{"compound": "cubic Au2NiAg", "space_group": "F-43m", "method": "PBEsol", "average volume per atom [Å³/atom]": 15.4}
{"compound": "trigonal ZrNb2N3", "space_group": "P-3m1", "system": "2 GPa", "method": "PBEsol", "average volume per atom [Å³/atom]": 10.8}
{"compound": "Bi2Os2O7", "space_group": "Fd-3m", "system": "+1.5% biaxial strain in the (001) plane", "method": "PBEsol", "average volume per atom [Å³/atom]": 12.8}
{"compound": "tetragonal MgSnO2", "space_group": "P4mm", "method": "rev-vdW-DF2", "formation energy from the elements [eV atom⁻¹]": -1.96}
{"compound": "HfZrO4", "space_group": "P-4m2", "method": "PW91", "remark": "doubtful: it includes the strain energy of another functional's geometry", "formation energy from the elements [eV atom⁻¹]": -3.56}
{"compound": "cubic BAs", "space_group": "Fm-3m", "method": "PBEsol", "average volume per atom [Å³/atom]": 12.0, "lab value": "BAs (F-43m): volume = 13.63 Å³/atom (diffraction)"}
{"compound": "C40 NbSi2", "method": "r²SCAN", "lattice parameter a [angstrom]": 4.794, "lattice parameter c [angstrom]": 6.575, "theoretical density [g/cm³]": 5.676, "mean nearest-neighbour distance [angstrom]": 2.574, "minimum first-shell coordination distance d_min of Si [angstrom]": 2.556, "maximum first-shell Si–neighbour separation r_max [angstrom]": 3.336, "lab value": "a = 4.819, c = 6.592 Å (hexagonal), density = 5.7 g/cm³ (X-ray)"}
{"compound": "rhombohedral Rh3Ge2Se2", "space_group": "R-3m", "method": "r²SCAN", "elastic tensor component C33 [GPa]": 220.1, "elastic tensor component C44 [GPa]": 54.12, "Poisson's ratio ν_H in the Hill approximation": 0.291, "longitudinal acoustic velocity (polycrystalline average) [km s⁻¹]": 4.804, "aggregate shear-wave velocity V_S [km s⁻¹]": 2.608, "θ_D from the mean sound velocity [K]": 336.6}